Calculated properties

a (11$\bar{2}$0)-oriented GaAlNP surface (R3m) (5.3 Å thick film) was studied in PET-MAD-S 1.6 (machine-learned potential), where its γ$_{surf}$ equals 0.83 J/m2.
Within DFT-PBEsol, a (110) surface slab of BeSnP$_2$ (thickness ≈ 10 Å, indices referred to the ordered cell) is found to have a CBM depth below vacuum of 4.86 eV.
Within HSE06@PBE, MgO (F-43m) is found to have a theoretical direct gap E$_g$,dir of 5.405 eV. In experiments on MgO (rock-salt, Fm-3m), the band gap is 7.8 eV (approximate).
a (11$\bar{2}$0)-oriented SiC surface (R$\bar{3}$m) (7.7 Å thick film) was studied in MEAM (force field), where its γ$_{surf}$ equals 3.38 J/m2. When SiC (hexagonal, P63mc) is measured, the mean surface energy is 3 J/m².
Within DFT-PBEsol, the neutral chromium vacancy in CrCS (Pmn2$_1$) (24-atom host supercell) is found to have an electronic density of states near the Fermi level (within about 0.4 eV) of 0.559 states/eV per atom, a spin polarization ratio near the Fermi energy of -0.04 %, a total magnetic moment per cell of 0.805 Bohr magnetons and a highest spin magnetic moment among all atomic sites of 0.366 Bohr magnetons.
a (110)-oriented thortveitite-type Lu$_2$Si$_2$O$_7$ surface (10.7 Å thick film) was studied in BLYP, where its CBM depth below vacuum equals 2.13 eV.
Oxygen replacing nitrogen (site 5 of 8) in ordered W$_{0.375}$Mo$_{0.625}$N (P3m1) (doped with 12.5% oxygen) was studied in DFT-r2SCAN, where its electronic density of states near the Fermi level (within about 0.4 eV) equals 0.434 states/eV per atom.
Within SevenNet-l3i5 (machine-learned potential), lead replacing antimony in pyrite-type AuSb$_2$ (1/16 substitution) is found to have a substitution energy E$_{sub}$ of -0.06 eV.
Zn4SnGeSi2N8 (P1) was studied in DFT-PBEsol, where its formation energy per atom equals -0.50 eV per atom.
Within DFT-PBEsol, N substituting for O (3-fold site) in MgV2O6 (C2/m) (16.7% N) is found to have a lattice parameter a of 10.10 Å, a lattice constant b of 3.445 Å, a unit-cell parameter c of 7.135 Å, a mean nearest-neighbor distance d$_{NN}$ of the dopant site of 1.740 Å and a volumetric strain based on volume per atom of 4.392 %.
Within PBE0@PBE, a (010)-oriented ferroelectric NaNO$_2$ surface (13.6 Å thick film) is found to have a theoretical band gap E$_g$ of 4.64 eV. As measured, bulk NaNO2 (Imm2) has an optical gap of 3.14 eV (293.15 K, optical absorption edge).
Within DFT-PBEsol, a (100)-oriented Al$_3$PAs$_2$ surface (I$\bar{4}$m2) (4.0 Å thick film) is found to have a CBM depth below vacuum of 3.82 eV.
Within DFT (LDA), oxygen replacing nitrogen (site 1 of 6) in YAl$_3$In$_2$N$_6$ (P3m1) (1/24 substitution) (remark: doubtful: it includes the strain energy of another functional's geometry) is found to have a substitution energy E$_{sub}$ of -2.77 eV.
MgCd$_2$O$_3$ (Cm) was studied in SevenNet-l3i5 (machine-learned potential), where its average volume per atom equals 15.5 Å³/atom.
Within r2SCAN+rVV10, CrN (I4/mmm) (remark: doubtful) is found to have an electronic density of states near the Fermi level (within about 0.4 eV) of 0.099 states/eV per atom.
Within DFT-PBE, the neutral arsenic vacancy (site 2 of 2) in Ga$_2$AlAsSb$_2$ (Cm) (36-atom host supercell) is found to have an average outward displacement of the defect's nearest neighbors of -0.097 Å and a maximum change in position of a host atom of 0.630 Å.